Formula	Symmetry	Case	Method	Remark	Result	measured
tetragonal ordered Mg0.25Cd0.5Zn0.25Se	P-42m, No. 111	-	PET-MAD-S 1.6 (machine-learned potential)	-	Hill-averaged shear modulus G_H 19.20 GPa; Hill-averaged Young's modulus 51.19 GPa; C11 66.96 GPa; C12 42.45 GPa; C13 43.72 GPa; C33 65.60 GPa	-
hexagonal AlGaHf6P	P-6, No. 174	-	MACE-MPA-0 (machine-learned potential)	-	Hill-averaged shear modulus G_H 56.81 GPa; Hill-averaged Young's modulus 148.4 GPa; C11 204.0 GPa; C12 83.62 GPa; C13 107.3 GPa; C33 148.9 GPa	-
hexagonal InMg7	P-6m2, No. 187	-	MACE-MPA-0 (machine-learned potential)	-	Hill-averaged shear modulus G_H 17.23 GPa; Hill-averaged Young's modulus 44.74 GPa; C11 59.35 GPa; C12 26.48 GPa; C13 23.52 GPa; C33 67.03 GPa	-
trigonal HfN3NbZr	P3m1, No. 156	-	PET-OMat-S (machine-learned potential)	-	Hill-averaged shear modulus G_H 121.3 GPa; Hill-averaged Young's modulus 314.0 GPa; C11 401.8 GPa; C12 156.8 GPa; C13 203.4 GPa; C33 364.0 GPa	-
tetragonal Cr5TiTl2	P-4m2, No. 115	-	PET-OMat-S (machine-learned potential)	-	Hill-averaged shear modulus G_H 36.98 GPa; Hill-averaged Young's modulus 95.67 GPa; C11 172.8 GPa; C12 32.43 GPa; C13 40.85 GPa; C33 125.8 GPa	-
hexagonal NZr3	P6322, No. 182	-	DFT (PBEsol)	-	Hill-averaged shear modulus G_H 63.22 GPa; Hill-averaged Young's modulus 165.3 GPa; C11 224.4 GPa; C12 112.0 GPa; C13 91.13 GPa; C33 247.6 GPa	-
tetragonal Fe3Hf4Zn	P4/mmm, No. 123	-	SevenNet-l3i5 (machine-learned potential)	-	Hill-averaged shear modulus G_H 29.08 GPa; Hill-averaged Young's modulus 82.20 GPa; C11 227.2 GPa; C12 130.1 GPa; C13 127.4 GPa; C33 205.1 GPa	-
tetragonal As2CaCu2	P4/nmm, No. 129	-	SevenNet-0 (machine-learned potential)	-	Hill-averaged shear modulus G_H 12.81 GPa; Hill-averaged Young's modulus 36.55 GPa; C11 104.5 GPa; C12 65.48 GPa; C13 72.38 GPa; C33 116.4 GPa	-
MgZn2Te3	Imm2	-	DFT (PBEsol)	-	Hill-averaged shear modulus G_H 18.41 GPa; Hill-averaged Young's modulus 48.63 GPa; Poisson's ratio from the Hill-averaged bulk and shear moduli 0.321; longitudinal sound speed in the polycrystalline material 3.730 km s⁻¹; transverse acoustic velocity v_T in polycrystalline form 1.917 km s⁻¹	-
tetragonal CdPbRb2Te4	I-42m, No. 121	-	DFT (PBEsol)	doubtful: the smearing may have much effect on the result	Hill-averaged shear modulus G_H 6.05 GPa; Hill-averaged Young's modulus 16.27 GPa; C44 2.38 GPa	-
monoclinic S4WZn	P2/c, No. 13	-	PET-OMAD-S (machine-learned potential)	-	Hill-averaged shear modulus G_H 12.52 GPa; Hill-averaged Young's modulus 31.92 GPa; Poisson's ratio from the Hill-averaged bulk and shear moduli 0.275; longitudinal sound speed in the polycrystalline material 2.838 km s⁻¹; transverse acoustic velocity v_T in polycrystalline form 1.580 km s⁻¹; θ_D from elastic constants 190.4 K	-
SrCaNI	R3m	-	DFT (PBEsol)	-	Hill-averaged shear modulus G_H 30.76 GPa; Hill-averaged Young's modulus 76.79 GPa; total energy with respect to the R-3m structure -0.30 meV/atom; Poisson's ratio from the Hill-averaged bulk and shear moduli 0.248; longitudinal sound speed in the polycrystalline material 4.452 km s⁻¹	-
tetragonal Al5CuRh4	P4/mmm, No. 123	-	PET-OMat-S (machine-learned potential)	-	Hill-averaged shear modulus G_H 82.25 GPa; Hill-averaged Young's modulus 212.4 GPa; C11 266.2 GPa; C12 115.5 GPa; C13 135.3 GPa; C33 222.9 GPa	-
AuS	P21/c	-	DFT (PBEsol)	-	Hill-averaged shear modulus G_H 19.04 GPa; Hill-averaged Young's modulus 50.78 GPa; Poisson's ratio from the Hill-averaged bulk and shear moduli 0.334; longitudinal sound speed in the polycrystalline material 2.820 km s⁻¹; transverse acoustic velocity v_T in polycrystalline form 1.410 km s⁻¹; θ_D from elastic constants 173.9 K	-
orthorhombic IrMo3Ta4	Pmmm, No. 47	-	PET-MAD-S 1.6 (machine-learned potential)	-	Hill-averaged shear modulus G_H 93.49 GPa; Hill-averaged Young's modulus 242.2 GPa; Poisson's ratio from the Hill-averaged bulk and shear moduli 0.295; longitudinal sound speed in the polycrystalline material 4.612 km s⁻¹; transverse acoustic velocity v_T in polycrystalline form 2.485 km s⁻¹; θ_D from elastic constants 324.4 K	-
Hf2FeN	P63/mmc	-	PET-OMat-S (machine-learned potential)	-	Hill-averaged shear modulus G_H 79.72 GPa; Hill-averaged Young's modulus 203.4 GPa; C11 275.1 GPa; C12 108.0 GPa; C13 83.18 GPa; C33 264.3 GPa	-
monoclinic HNaSn	P21/m, No. 11	-	DFT (PBEsol)	-	Hill-averaged shear modulus G_H 12.44 GPa; Hill-averaged Young's modulus 31.04 GPa; Poisson's ratio from the Hill-averaged bulk and shear moduli 0.248; longitudinal sound speed in the polycrystalline material 3.131 km s⁻¹; transverse acoustic velocity v_T in polycrystalline form 1.813 km s⁻¹; θ_D from elastic constants 217.6 K	-
orthorhombic ordered In0.5Al0.5As0.25Sb0.75	Fmm2, No. 42	-	PET-OMat-S (machine-learned potential)	-	Hill-averaged shear modulus G_H 24.57 GPa; Hill-averaged Young's modulus 62.52 GPa; Poisson's ratio from the Hill-averaged bulk and shear moduli 0.273; estimated Vickers hardness (empirical correlation) 3.710 GPa; longitudinal sound speed in the polycrystalline material 4.049 km s⁻¹; transverse acoustic velocity v_T in polycrystalline form 2.264 km s⁻¹	-
TlUF6	R-3	-	DFT (PBEsol)	-	Hill-averaged shear modulus G_H 7.77 GPa; Hill-averaged Young's modulus 20.07 GPa; C11 35.25 GPa; C12 13.82 GPa; C13 5.94 GPa; C33 26.58 GPa	-
hexagonal HgO	-	-	r2SCAN+rVV10	-	Hill-averaged shear modulus G_H 17.27 GPa; Hill-averaged Young's modulus 46.30 GPa; C11 70.07 GPa; C12 32.26 GPa; C13 38.18 GPa; C33 79.36 GPa	-
tetragonal Li8Pt	I4/mmm, No. 139	-	PET-OMAD-S (machine-learned potential)	-	Hill-averaged shear modulus G_H 11.75 GPa; Hill-averaged Young's modulus 29.75 GPa; C11 40.89 GPa; C12 10.88 GPa; C13 11.68 GPa; C33 40.15 GPa	-
La3Ga4	Immm	-	MACE-MPA-0 (machine-learned potential)	-	Hill-averaged shear modulus G_H 26.35 GPa; Hill-averaged Young's modulus 66.02 GPa; Poisson's ratio from the Hill-averaged bulk and shear moduli 0.253; longitudinal sound speed in the polycrystalline material 3.564 km s⁻¹; transverse acoustic velocity v_T in polycrystalline form 2.050 km s⁻¹; θ_D from elastic constants 227.9 K	-
tetragonal CoNiTi2	I4/mmm, No. 139	-	PET-OMat-S (machine-learned potential)	-	Hill-averaged shear modulus G_H 39.52 GPa; Hill-averaged Young's modulus 108.6 GPa; C11 177.1 GPa; C12 117.5 GPa; C13 132.6 GPa; C33 174.6 GPa	-
orthorhombic CrRuV6	Cmmm, No. 65	-	SevenNet-l3i5 (machine-learned potential)	-	Hill-averaged shear modulus G_H 54.40 GPa; Hill-averaged Young's modulus 149.8 GPa; Poisson's ratio from the Hill-averaged bulk and shear moduli 0.377; longitudinal sound speed in the polycrystalline material 6.184 km s⁻¹; transverse acoustic velocity v_T in polycrystalline form 2.750 km s⁻¹; θ_D from elastic constants 390.6 K	-
cubic SnW3	Pm-3n, No. 223	-	PET-OMat-S (machine-learned potential)	-	Hill-averaged shear modulus G_H 90.99 GPa; Hill-averaged Young's modulus 241.6 GPa; C11 421.8 GPa; C12 139.7 GPa; C44 67.36 GPa; Poisson's ratio from the Hill-averaged bulk and shear moduli 0.328	-
rhombohedral HgSe	R3m, No. 160	fixed CdSe cell	PET-MAD-S 1.6 (machine-learned potential)	-	Hill-averaged shear modulus G_H 11.23 GPa; Hill-averaged Young's modulus 31.52 GPa; C11 71.46 GPa; C12 48.91 GPa; C13 41.74 GPa; C33 79.15 GPa	unstrained HgSe (F-43m): shear modulus 14.8 GPa (isotropic average of measured elastic constants)
hexagonal InSbSn	P63mc, No. 186	-	MACE-MPA-0 (machine-learned potential)	-	Hill-averaged shear modulus G_H 13.23 GPa; Hill-averaged Young's modulus 34.05 GPa; C11 42.09 GPa; C12 20.52 GPa; C13 20.52 GPa; C33 33.71 GPa	-
tetragonal CdGeN2	I-42d, No. 122	-	MACE-MPA-0 (machine-learned potential)	-	Hill-averaged shear modulus G_H 63.16 GPa; Hill-averaged Young's modulus 165.4 GPa; C11 209.6 GPa; C12 119.9 GPa; C13 120.6 GPa; C33 171.3 GPa	-
HgCd6S7	R3m	-	PET-OMat-S (machine-learned potential)	-	Hill-averaged shear modulus G_H 17.73 GPa; Hill-averaged Young's modulus 47.84 GPa; C11 77.92 GPa; C12 43.71 GPa; C13 36.20 GPa; C33 86.75 GPa	-
tetragonal Mg5NiPd4	P4/mmm, No. 123	-	MACE-MPA-0 (machine-learned potential)	doubtful: it relaxed to a cell whose proportions differ from the given one's by over 8%	Hill-averaged shear modulus G_H 35.26 GPa; Hill-averaged Young's modulus 93.22 GPa; C11 110.2 GPa; C12 75.77 GPa; C13 75.98 GPa; C33 108.7 GPa	-
tetragonal Si2VZr2	P4/mbm, No. 127	-	PET-OMat-S (machine-learned potential)	-	Hill-averaged shear modulus G_H 94.02 GPa; Hill-averaged Young's modulus 231.1 GPa; C11 248.3 GPa; C12 100.7 GPa; C13 90.12 GPa; C33 224.3 GPa	-
tetragonal BaHLuTe2	P4/mmm, No. 123	fixed BaLuTe2F cell	PET-MAD-S 1.6 (machine-learned potential)	-	Hill-averaged shear modulus G_H 27.97 GPa; Hill-averaged Young's modulus 67.75 GPa; C11 100.4 GPa; C12 23.95 GPa; C13 7.72 GPa; C33 77.95 GPa	-